DFT results

SrLaScO₄ in I4mm, tetragonal; DFT-PBE; formation energy per atom -3.27 eV atom⁻¹
SnGe in Pmna, orthorhombic, biaxial ε∥ = +0.5%, (001) plane; DFT (r2SCAN); volume 28.8 Å³/atom
YLuO3 in P3m1; SevenNet-l3i5+D3(BJ) (machine-learned potential); lowest optical phonon frequency at Γ (imaginary shown as negative) 115.9 cm^-1
AlTaO4 in I41md, on the lattice of VTaO4; DFT (r2SCAN); calculated bandgap 3.09 eV
TiMoN₂ in Pmm2, orthorhombic; PET-MAD-S 1.6 (machine-learned potential) (remark: without LO-TO splitting); highest-frequency Γ mode without LO–TO splitting 585 cm^-1
CdZn₂S₃ in P3m1, trigonal, [112̄0] axis strained by +3%, remaining dimensions unchanged; DFT-PBE; calculated bandgap 1.29 eV
Y2Sc5N7 in R-3m, +3% biaxial strain in the (0001) plane, other dimensions held; PET-MAD-S 1.6 (machine-learned potential); ΔE vs. the undeformed cell 28.35 meV atom⁻¹; mean in-plane stress σ∥ (positive = tensile) 11.64 GPa
LaBi₂ScO₆ in R3, rhombohedral; PET-OMat-S (machine-learned potential); bulk modulus B0 78 GPa
Ti₃Co₃GeSi₂ in P6̄2m, hexagonal; RPBE (remark: doubtful: it includes the strain energy of another functional's geometry); formation energy per atom -0.61 eV atom⁻¹
TiReS₄, 2D sheet, ε_biax = +0.75% in plane; DFT-PBE; density of states within about 0.2 eV of the Fermi energy 0.286 states/eV per atom; ΔE vs. the undeformed cell 1.383 meV atom⁻¹; average in-plane stress σ2D (+ tensile, − compressive) 1.035 N/m
InNbS4 in P-6m2; optB86b-vdW; calculated bandgap 0.00 eV
HfVNiSi2 in I-4m2; SevenNet-l3i5 (machine-learned potential); elastic stiffness constant C44 69.13 GPa; VRH Poisson's ratio 0.357
InCo₃BiS₂ in R3̄m, rhombohedral; DFT-PBE; density of states within about 0.2 eV of the Fermi energy 0.469 states/eV per atom; spin polarisation near the Fermi level 34.72 %; largest local magnetic moment (spin contribution) 0.312 μ_B
Ti₃MoSi₄ in Pmmm, orthorhombic, biaxial ε∥ = -1.5%, (010) plane; PET-OMat-S (machine-learned potential); volume 14.4 Å³/atom
HfGeSi4N8 in I-4; DFT-PBEsol (remark: doubtful); orientationally averaged effective hole mass (harmonic average) 2.286 m0
TiNbN₂ in P6̄m2, hexagonal; DFT-PBEsol; density of states within about 0.2 eV of the Fermi energy 0.609 states/eV per atom; average vF 2.445 10⁵ m/s; free-carrier plasma energy averaged over all directions 3.484 eV; in-plane Drude plasma frequency 3.817 eV; intraband plasma frequency ωp (E ∥ c) 2.697 eV; direction-averaged ρλ 12.16 10⁻¹⁶ Ω m²; vs measured: Ti0.5Nb0.5N (alloy, Fm-3m): plasma energy = 8.57 eV (film, ellipsometry), plasma energy = 8.67 eV (film, ellipsometry)
CsLiH4SO5 in Cm, +3% biaxial strain in the (001) plane; DFT-PBE; first-shell Li bond distance (max.) 2.036 Å; lattice strain perpendicular to the (001) planes -2.479 %
LaY3O6 in R-3, R3 order with 12% unlike pairs; DFT (r2SCAN) (remark: doubtful: it includes the strain energy of another functional's geometry); relative energy taking the R3 atomic ordering with 50% unlike-species pairs as zero 8.266 meV atom⁻¹
ZrNb₃ in Cmmm, orthorhombic, +2.4% (001) biaxial strain, out-of-plane dimension fixed; ADP (force field) (remark: doubtful: it relaxed to a cell whose proportions differ from the given one's by over 8%); ΔE vs. the undeformed cell 21.85 meV atom⁻¹; mean in-plane stress σ∥ (positive = tensile) 7.440 GPa
SrMn2O4 in C2/c; DFT-PBE; volume 12.7 Å³/atom
GaAlAsSb in R3m, rhombohedral, using the GaAlPSb cell parameters; PBE+D4 (remark: without LO-TO splitting); highest-frequency Γ mode without LO–TO splitting 355 cm^-1
Ga₄Se₃S in P3m1, trigonal, +2% (0001) biaxial strain, out-of-plane dimension fixed; PBE+D3(BJ); orientationally averaged effective hole mass (harmonic average) 0.225 m0; ΔE vs. the undeformed cell 6.369 meV atom⁻¹; mean in-plane stress σ∥ (positive = tensile) 2.248 GPa
Li₂Mn₃GaO₈ in R3̄m, rhombohedral, at a pressure of 4 GPa; DFT (r2SCAN); density of states within about 0.4 eV of the Fermi energy 0.195 states/eV per atom; spin polarisation near the Fermi level -77.26 %; largest local magnetic moment (spin contribution) 2.551 μ_B
Ba₂MnNiO₆ in P4/mmm, tetragonal, under uniaxial strain of -1% in the [110] direction; DFT-PBE; density of states within about 0.2 eV of the Fermi energy 0.933 states/eV per atom; spin polarisation near the Fermi level 0.12 %; largest local magnetic moment (spin contribution) 2.349 μ_B; ΔE vs. the undeformed cell 0.779 meV atom⁻¹; uniaxial stress σ (positive in tension) -2.001 GPa
Ag₂CaSiO₄ in I4̄2m, tetragonal; DFT-PBEsol; formation energy per atom -1.84 eV atom⁻¹
B2 NiAl in Pm-3m; SevenNet-l3i5 (machine-learned potential); longitudinal wave speed cL in a polycrystal 6.140 km/s; transverse wave speed cT in a polycrystalline solid 2.765 km/s; elastic-constant Debye temperature TD 405.3 K
Mg₂CoZnO₄ in P4mm, tetragonal; MACE-MPA-0 (machine-learned potential) (remark: not the ground state); lowest optical phonon frequency at Γ (imaginary shown as negative) 114.7 cm^-1
Au₂CuSn in P6̄m2, hexagonal; DFT (r2SCAN); volume 19.8 Å³/atom
Sc₃TlN in Pm3̄m, cubic; MACE-MPA-0 (machine-learned potential); lowest optical phonon frequency at Γ (imaginary shown as negative) 107.9 cm^-1
WMoO6, sheet, -2% biaxial strain in its plane; DFT (r2SCAN); calculated minimum vertical band gap 2.310 eV
TiAl in P-6m2, at 4 GPa; DFT-PBE; density of states within about 0.2 eV of the Fermi energy 1.198 states/eV per atom; average vF 3.019 10⁵ m/s
ScSbSe₃, 2D sheet; AM05; calculated bandgap 0.58 eV